| crystal | space group | system | functional | atomic volume [Å^3/atom] | expt. |
|---|---|---|---|---|---|
| Sc2SSeTe | R3m | - | PBE+D3(BJ) | 24.4 | - |
| Mg6ZnS7 | R-3m | +0.75% uniaxial strain along [0001] | GGA-PBE | 17.7 | - |
| rock-salt LaS | Fm-3m | - | GGA-PBE | 25.4 | volume = 24.24 Å³/atom (diffraction) |
| PdAsSe | Immm | at 10 GPa | rev-vdW-DF2 | 17.3 | PdAsSe (P213) at ambient pressure: volume = 18.87 Å³/atom (diffraction) |
| SnGa4Te7 | P-3m1 | - | PBE+D3(BJ) | 26.7 | - |
| In3P2As | I-4m2 | +1.6% biaxial strain in the (100) plane | GGA-PBEsol | 26.8 | - |
| NiO | R-3m | +1.5% uniaxial strain along [11-20] | GGA-PBEsol | 8.8 | unstrained NiO (Fm-3m): volume = 9.12 Å³/atom (diffraction) |
| CuAu-ordered InGaP2 | P-4m2 | - | GGA-PBE | 23.5 | - |